Ti4Si3Ge (Fmmm), -1.2% uniaxial strain along [001] by LAK → calculated band gap 0.00 eV
trigonal WCoCu (#151) by MACE-MPA-0 (machine-learned potential) → lowest q = 0 optical phonon frequency ν_opt (minus sign if imaginary) 57.14 cm⁻¹
tetragonal LuNaSSe (#109), +0.5% axial strain in the [110] direction by PET-MAD-S 1.6 (machine-learned potential) → volume 22.5 Å³/atom
monoclinic CdZn3STe3 (#6), (001)-plane biaxial strain: +1% by PBE → a 10.39 angstrom, b 4.359 angstrom, unit-cell parameter c 10.21 angstrom, density ρ 5.205 g/cc, mean nearest-neighbor separation 2.571 angstrom, distance from tellurium to the closest atom in its first coordination shell 2.656 angstrom
tetragonal CoCu2Sn (#123) by PBEsol → net magnetization 0.04 μB per atom
monoclinic ordered Ge0.25Si0.75O2 (#5), (001)-plane biaxial strain: +1.5% by PBE → a 7.292 angstrom, b 7.285 angstrom, unit-cell parameter c 7.080 angstrom, density ρ 2.516 g/cc, mean nearest-neighbor separation 1.650 angstrom, distance from silicon to the closest atom in its first coordination shell 1.634 angstrom
4H-germanium carbide, +2% (0001) biaxial strain, out-of-plane dimension fixed by LDA (remark: without LO-TO splitting) → highest Γ-point phonon frequency 774 cm⁻¹
monoclinic ZrSi2Ge3 (#8) by PET-OMAD-S (machine-learned potential) → formation energy from the elements -0.03 eV atom⁻¹
GeSn2N4 (P21/m), -1.5% uniaxial strain along [001] by PBEsol → volume 15.1 Å³/atom
trigonal ordered ZnS0.75Se0.25 (#156), under 3 GPa by PBEsol → a 3.788 angstrom, unit-cell parameter c 12.43 angstrom, density ρ 4.696 g/cc, mean nearest-neighbor separation 2.307 angstrom
monoclinic Ga5AlP3As3 (#6), (010)-plane biaxial strain: +1.2% by PBE → a 5.681 angstrom, b 3.956 angstrom, unit-cell parameter c 12.08 angstrom, density ρ 4.242 g/cc, mean nearest-neighbor separation 2.425 angstrom, distance from arsenic to the closest atom in its first coordination shell 2.470 angstrom
orthorhombic PdAuSn8 (#21) by LDA (remark: doubtful: it includes the strain energy of another functional's geometry) → formation energy from the elements -0.17 eV atom⁻¹
SnSi3C2Ge2 (Pmm2) by PET-OMAD-S (machine-learned potential) (remark: doubtful: it relaxed to a cell whose proportions differ from the given one's by over 8%) → volume 16.4 Å³/atom
monoclinic CdIn2SnSb4 (#8), (001)-plane biaxial strain: +1.5% by PBEsol → longest Cd–X distance (X = first-shell neighbor) 2.854 angstrom, strain component in the direction normal to (001) -1.513 %
trigonal PdCo2 (#164) by PBE → volume 12.6 Å³/atom
Sc2NBr3 (Ibam), at 3 GPa by PBEsol → volume 19.7 Å³/atom
cubic VCl (#225) by PET-OMat-S (machine-learned potential) (remark: not the ground state) → C11 93.50 GPa, C12 39.70 GPa, C44 -4.81 GPa
ZrTi3Si4 (Pm), at 8 GPa by LDA → calculated band gap 0.00 eV
rock-salt PbTe (Fm-3m) by PBEsol (remark: doubtful: it includes the strain energy of another functional's geometry) → formation energy from the elements -0.36 eV atom⁻¹ [experimental value: formation enthalpy = -70.7 kJ/mol (298 K)]
rhombohedral LuGaO3 (#161) by LDA → C13 104.1 GPa, C33 184.7 GPa, C44 69.74 GPa, Poisson's ratio (Hill) 0.313, longitudinal acoustic velocity (polycrystalline average) 5.455 km/s, speed of sound (shear waves, polycrystal) 2.847 km/s
half-Heusler yttrium platinum bismuth, -4.5% (111) biaxial strain, out-of-plane dimension fixed by LDA (remark: without LO-TO splitting) → highest Γ-point phonon frequency 206 cm⁻¹
tetragonal Ba2MoWO8 (#82) by PBE → volume 17.2 Å³/atom
PbTl2GeTe2, free-standing 2D crystal, uniaxial ε = +2.4% along the shortest lattice translation by revPBE → calculated band gap 0.00 eV
tetragonal TiNbO4 (#119) by PBEsol → a 3.903 angstrom, unit-cell parameter c 9.558 angstrom, density ρ 4.671 g/cc, mean nearest-neighbor separation 1.988 angstrom, distance from oxygen to the closest atom in its first coordination shell 1.988 angstrom, longest O–X distance (X = first-shell neighbor) 2.012 angstrom
monoclinic ordered Ge0.25Si0.75 (#11) by PBEsol → lowest q = 0 optical phonon frequency ν_opt (minus sign if imaginary) 64.59 cm⁻¹
orthorhombic Na2MnCl4 (#55), ferromagnetic order by RPBE → volume 24.9 Å³/atom [experimental value: Na2MnCl4 (Pbam): volume = 22.66 Å³/atom (diffraction)]
hexagonal BeHfSi (#194) by PET-MAD-S 1.6 (machine-learned potential) (remark: without LO-TO splitting) → highest Γ-point phonon frequency 738 cm⁻¹
orthorhombic silicon(IV) sulfide by HSE06@PBE → calculated minimum direct band gap 4.148 eV
tetragonal Cd2SnMgO4 (#99), under 7.5 GPa by PET-MAD-S 1.6 (machine-learned potential) → volume 13.0 Å³/atom
monoclinic TiWNi2Si4 (#10) by r²SCAN → average DOS within approximately ±0.2 eV of the Fermi level 0.427 states/eV per atom
monoclinic NiSbTe4 (#10), +1.6% [100] uniaxial strain, lateral dimensions fixed by LDA → calculated band gap 0.00 eV
MoSi2-type Hf2Cu (#139) by PBEsol → average DOS within approximately ±0.2 eV of the Fermi level 0.490 states/eV per atom, average electron speed at the Fermi level 4.006 10⁵ m/s